DFT results

According to r2SCAN+rVV10, monoclinic MgPSe2S (C2/m, monoclinic) has a shear modulus of 18 GPa and a Young's modulus of 44 GPa.

According to r2SCAN+rVV10, orthorhombic Ba2CdS3 (Pnma, orthorhombic) has a density of 4.79 g/cm³, an energy above competing phases of -28 meV/atom and a cohesive energy of 4.42 eV/atom.

According to HSE06, orthorhombic BaGe2O5 (Cmce, orthorhombic) has a magnetic moment of 0.00 μB per atom.

According to PBEsol, hexagonal La23AgAl72 (P-6m2, hexagonal) has a magnetic moment of 0.00 μB per atom.

At the r2SCAN level, tetragonal Ag6SnO4(SO4) (I4_1/amd, tetragonal) shows a volume of 14.6 Å³ per atom.

At the r2SCAN+U+rVV10 level, the (112) orthorhombic La4PtO8 surface (Cmmm, orthorhombic) shows a surface energy of 1.03 J/m².

At the r2SCAN level, orthorhombic CaAg10Al2 (Fmmm, orthorhombic) shows a formation energy of -0.11 eV per atom.

At the r2SCANh level, orthorhombic BiInO3 (Pna2_1, orthorhombic) shows a volume of 14.1 Å³ per atom. Measurements on BiInO3 (Pna21) find a volume of 13.99 Å³/atom (diffraction).

At the HSE06 level, TbTiTaO6 (Pna21) (remark: 4f moments left out) shows a magnetic moment of 0.00 μB per atom.

At the r2SCAN+rVV10 level, orthorhombic K2WO4 (Pnma, orthorhombic) shows a formation energy of -2.37 eV per atom. Experimentally, K2WO4 (monoclinic, C2/m) has a formation enthalpy of -1581.6 kJ/mol (298 K).

According to r2SCAN, the (21-31) surface of Sr4ZrO6 (R-3c) has a surface energy of 1.00 J/m².

At the r2SCAN level, a neutral iridium vacancy in monoclinic La6Ir3Pt (P2_1/m, monoclinic) shows a change of the net moment by a vacancy of 0.00 μB.

At the r2SCAN+rVV10 level, SrGd2O4 (Pnma) shows a largest atomic moment of 6.85 μB, a magnetisation of 0.00 T and a lead of parallel spins over the best other order of -4 meV per magnetic atom. In experiments on SrGd2O4 (Pnma), the ordered moment is 6.8 μB (for Gd, 1.6 K, powder neutron diffraction).

According to r2SCAN, Y3InN2 (P63/mmc) has a volume of 18.9 Å³ per atom.

At the r2SCAN+rVV10 level, monoclinic Pt6Si5 (P2_1/m, monoclinic) shows a bulk modulus of 205 GPa.

At the r2SCAN level, orthorhombic Sr3PdSb2 (Pnma, orthorhombic) shows a density of 5.27 g/cm³, an energy above competing phases of -28 meV/atom and a cohesive energy of 3.58 eV/atom.